[PET-MAD-S 1.6 (machine-learned potential)] orthorhombic ordered Si₀.₅Ge₀.₅ [No. 51]: mean atomic volume = 21.4 Å³/atom
[GGA-PBEsol] rhombohedral MgLa₂BiO₆ [No. 148], at 8 GPa: mean atomic volume = 13.1 Å³/atom
[PET-OMat-S (machine-learned potential)] tetragonal HfTiSi₂O₈ [No. 119], under biaxial strain of +2.4% in the (001) plane: mean atomic volume = 10.9 Å³/atom
[GGA-PBEsol] orthorhombic CoNi₂Si₆ [No. 71]: mean atomic volume = 12.7 Å³/atom
[PBE+U] trigonal Mn₂Ag₅O₆ [No. 162]: mean atomic volume = 13.2 Å³/atom
[PBE+D3(BJ)] monoclinic GaVAs₂I₂ [No. 8]: mean atomic volume = 25.6 Å³/atom
[r2SCAN+D3(BJ)] tetragonal Ga₂AlPAs₂ [No. 119], under biaxial strain of -1.2% in the (100) plane: mean atomic volume = 21.4 Å³/atom
[GGA-PBE] trigonal TiO₂ [No. 152], [0001] axis strained uniaxially by -0.5%: mean atomic volume = 20.1 Å³/atom [measured: unstrained TiO2 (P42/mnm): volume 10.41 Å³/atom (diffraction)]
[MACE-MPA-0 (machine-learned potential)] orthorhombic Ca₃In₂As₄ [No. 58]: mean atomic volume = 26.6 Å³/atom
[GGA-PBE] hexagonal Cr₂CN [No. 187], [0001] axis strained uniaxially by -1.5%: mean atomic volume = 8.1 Å³/atom
[PBE+D3(BJ)] cubic MgAgZn₂ [No. 225]: mean atomic volume = 16.1 Å³/atom
[MACE-MPA-0 (machine-learned potential)] Cd7Sb [P4/mmm]: mean atomic volume = 23.6 Å³/atom